K2CuAuCl6 in P21/c by r2SCAN+rVV10 => theoretical band gap 0.1 eV
Nb3Si in Cmcm by r2SCAN => theoretical band gap 0.0 eV; vs experiment: Nb3Si (Pm-3n): band gap 0 eV (a metal, no gap)
Cs5NaSe3 in Amm2, No. 38 by HSE06 => theoretical band gap 2.8 eV
K2Au2P2Se6 in C2/m by r2SCAN+rVV10 => theoretical band gap 1.2 eV; vs experiment: band gap 1.93 eV (powder, 295 K, diffuse reflectance absorption edge)